Compound & Symmetry & System & Functional & Remark & Result & expt. \\
\hline
Ba2TaSnO6 & P4/mmm & - & DFT (PBEsol) & - & cell parameter a 4.143 Å; cell parameter along the c axis 8.416 Å & - \\
beta-Sn3N4 & P63/m & - & HSE06 hybrid DFT & - & calculated VBM–CBM gap 1.38 eV & Sn3N4 (Fd-3m): band gap 1.6 eV (powder, soft X-ray absorption and emission spectroscopy) \\
scheelite-type lead tungstate & I4$_{1}$/a & (001) surface, t$_{film}$ = 11.9 Å & PBE0@PBE & - & calculated lowest direct bandgap 5.142 eV & bulk PbWO4 (I41/a): band gap 4.7 eV (thermoluminescence and photocurrent) \\
Hf$_{2}$ZrS$_{6}$ & P-3m1 & As on the S site (As$_\text{S}$) (site 1 of 3), sublattice concentration 1/24 & PBE0 & doubtful: a missing or small moment may come from starting with too little spin, or none & calculated max. energy gap near E$_{F}$ 0.981 eV; calculated gap between the highest occupied and lowest unoccupied levels 0.000 eV; net spin magnetisation per cell 0.000 μ_B; largest atomic spin magnetic moment 0.000 μ_B & - \\